Computed values

Compound  Space group  Case  observed  Functional  Remark  Result
V2SnO6  P-31m  NM calculation  -  LAK  doubtful: it includes the strain energy of another functional's geometry  energy difference E − EFM (reference initialized as FM) 282.7 meV per V atom
potassium tetratitanate  C2/m  external pressure of 8 GPa  K2Ti4O9 (C2/m) at ambient pressure: band gap 3.54 eV (optical absorption edge)  DD-r2SCANH  -  calculated min. direct gap 6.009 eV
Ge5S2Se3  I4/mmm  -  -  DFT-HSE06  -  calculated bandgap 0.15 eV
AuAgSn4  Fd-3m  -  -  BEEF-vdW  doubtful: it includes the strain energy of another functional's geometry  total energy with respect to the P4/mmm-ordered phase 0.895 meV atom⁻¹
ordered CsHgBrI1.5Cl0.5  Pm  uniaxial strain ε = +1.6% along [001]  -  evGW0@r2SCAN  doubtful: the cell may not be fully relaxed  calculated bandgap 4.25 eV
CoPd2AuIn2  P-4m2  -  -  MACE-MPA-0 (machine-learned potential)  -  C11 117.9 GPa; C12 103.2 GPa; C13 70.16 GPa; C33 167.2 GPa; C44 -46.23 GPa
CO2  P42/mnm  at 6 GPa  CO2 (Pa-3) at ambient pressure: volume 14.82 Å³/atom (150 K, diffraction)  rVV10  -  volume 10.8 Å3/atom
Ti2CoMg  F-43m  at the lattice parameters of Mn2CoMg  -  PBEsol+DMFT  -  maximum long-time d-shell magnetic moment in the paramagnetic phase 0.731 Bohr magnetons; largest instantaneous d-shell magnetic moment 1.830 Bohr magnetons; mass enhancement factor 1.496
La3Ag2NiSn3  P-62m  -  -  DFT (LDA)  -  volume 23.3 Å3/atom
MgFeIr2  Fm-3m  -  -  DFT-r2SCAN  -  DOS near EF (about ±0.2 eV) 0.375 states/eV per atom; ⟨vF⟩ 5.733 10⁵ m/s; spin polarization near the Fermi level 45.90 %; Hill-averaged shear modulus GH 106.7 GPa; Young's modulus E in the Hill approximation 273.2 GPa; C11 308.4 GPa
ordered Sc0.2In0.4Ga0.4N  Immm  -  -  WC  doubtful: it includes the strain energy of another functional's geometry  formation energy per atom -0.52 eV/atom
ordered Sn0.75Si0.25  Imm2  -  -  SevenNet-l3i5+D3(BJ) (machine-learned potential)  -  formation energy per atom 0.10 eV/atom